compound	symmetry	case	expt.	method	remark	result
Ba<sub>2</sub>O<sub>6</sub>SnTi	Pmm2, No. 25	ε<sub>biax</sub> = +2% in the (001) plane, all other strains zero	-	CHGNet 0.3.0+D3(BJ) (machine-learned potential)	-	elastic strain energy 11.34 meV/atom; direction-averaged in-plane stress σ<sub>ip</sub> (positive for tension) 6.205 GPa
AlGa3N2Sb2	Cm	-	-	GGA-PBEsol	-	lattice parameter a 11.77 Å; b-axis length 3.090 Å; length of lattice vector c 9.016 Å; density 5.864 g/cm³; ⟨d<sub>NN</sub>⟩ 2.140 Å; angle between the a and c axes of the conventional cell 118.7 deg
ordered Si<sub>0.5</sub>Ge<sub>0.5</sub>	Pmm2, No. 25	(001) biaxial strain, ε = +2.4%	Si0.5Ge0.5 (diamond-type random alloy, Fd-3m): highest zone-centre phonon 490 cm⁻¹ (film, 300 K, Raman scattering)	GFN1-xTB (tight binding)	without LO-TO splitting	highest phonon wavenumber at q = 0 (without LO–TO splitting) 381 cm⁻¹
NbO<sub>5</sub>Ta	Pmm2, No. 25	-	-	GGA-PBEsol	-	theoretical band-gap energy 1.92 eV
InN<sub>3</sub>ScY	P-3m1, No. 164	(0001) biaxial strain, ε = -0.75%	-	PW91	-	theoretical smallest direct gap 0.902 eV
HfN<sub>6</sub>Ta<sub>3</sub>Ti<sub>2</sub>	Pmm2, No. 25	-	-	r²SCAN	-	theoretical band-gap energy 0.00 eV
orthorhombic zinc germanium nitride	Pna2<sub>1</sub>, No. 33	(001) biaxial strain, ε = +3%	ZnGeN2 (Pna21): a = 5.454, b = 6.441, c = 5.194 Å (diffraction, on the paper's own axes)	GGA-PBEsol	-	lattice parameter a 5.623 Å; b-axis length 6.613 Å; length of lattice vector c 5.118 Å; density 5.795 g/cm³; ⟨d<sub>NN</sub>⟩ 1.929 Å; minimum first-shell distance around Ge 1.885 Å
Li<sub>2</sub>O<sub>6</sub>TaV	C2/m, No. 12	keeping the Li<sub>2</sub>TaNbO<sub>6</sub> lattice	-	PBE+U	-	theoretical smallest direct gap 2.149 eV
fcc nickel	-	-	bulk modulus 180 GPa (fcc)	optB86b-vdW	-	bulk modulus 212 GPa
Co<sub>3</sub>Ni<sub>2</sub>Si<sub>10</sub>	C2/m, No. 12	+2% axial strain in the [001] direction	-	GGA-PBEsol	-	maximum first-shell Si–neighbour separation r<sub>max</sub> 2.687 Å; mean transverse strain ε<sub>trans</sub> -0.489 %
Ba<sub>2</sub>NbO<sub>6</sub>Sn	I4/m, No. 87	-	-	GGA-PBEsol	-	electronic density of states near the Fermi level (within about 0.2 eV) 0.185 states/eV per atom
S<sub>8</sub>SnTa<sub>3</sub>	-	nanosheet	-	optB86b-vdW	doubtful	electronic density of states near the Fermi level (within about 0.2 eV) 0.456 states/eV per atom
K<sub>2</sub>MoO<sub>6</sub>Ru	P4/mmm, No. 123	-	-	vdW-DF-cx	-	electronic density of states near the Fermi level (within about 0.2 eV) 0.346 states/eV per atom
zinc-blende cadmium telluride	-	(111) biaxial strain, ε = +2%	-	GGA-PBE	-	softest optical mode frequency at q = 0 (negative if unstable) 123.4 cm⁻¹
ordered W<sub>0.5</sub>Mo<sub>0.5</sub>O<sub>3</sub>	P2<sub>1</sub>, No. 4	(001) biaxial strain, ε = +0.8%	-	WC	-	average volume per atom 13.8 Å3/atom
BeCdSeTe	P3m1, No. 156	-	-	GGA-PBEsol	-	bulk modulus 54 GPa
Ag<sub>3</sub>Ni	P4/mmm, No. 123	-1.5% strain along [110], no Poisson relaxation	-	GGA-PBEsol	-	softest optical mode frequency at q = 0 (negative if unstable) 94.89 cm⁻¹
Na2CdGe	F-43m	on the lattice of Na2CdPb	-	LDA	-	c<sub>44</sub> 5.26 GPa; Poisson's ratio from the Hill-averaged bulk and shear moduli 0.362; polycrystalline longitudinal sound velocity 2.555 km s⁻¹; transverse sound velocity v<sub>t</sub> of the polycrystalline aggregate 1.188 km s⁻¹; elastic Debye temperature θ<sub>D</sub> 140.4 K
Hf<sub>2</sub>NiSi<sub>4</sub>V	Pm, No. 6	-	-	PET-OMat-S (machine-learned potential)	-	average volume per atom 15.7 Å3/atom
Ir<sub>2</sub>PdPtSi<sub>4</sub>	Pm, No. 6	(001) biaxial strain, ε = -1.6%	-	r²SCAN	-	maximum first-shell Pt–neighbour separation r<sub>max</sub> 3.008 Å; strain along the (001) plane normal 1.348 %
ordered Sn<sub>0.5</sub>Si<sub>0.5</sub>O<sub>2</sub>	Cmmm, No. 65	+1% strain along [001], no Poisson relaxation	-	r²SCAN	-	theoretical smallest direct gap 2.451 eV
Mn2SbFeO6	P21/c	-	Mn2SbFeO6 (ilmenite-type, Fe/Sb disordered, R-3): saturation moment per atom 0.435 μB (ceramic, 10 K, SQUID magnetometry)	r²SCAN	-	magnetization M 0.50 Bohr magnetons per atom
AgF<sub>4</sub>Sc	R-3m, No. 166	-	-	GGA-PBE	-	lattice parameter a 3.782 Å; length of lattice vector c 19.86 Å; density 4.635 g/cm³; ⟨d<sub>NN</sub>⟩ 2.173 Å
cubic indium(III) nitride	-	-	InN (F-43m): highest zone-centre phonon 457 cm⁻¹ (film, Raman scattering)	PET-OMAD-S+D3(BJ) (machine-learned potential)	without LO-TO splitting	highest phonon wavenumber at q = 0 (without LO–TO splitting) 469 cm⁻¹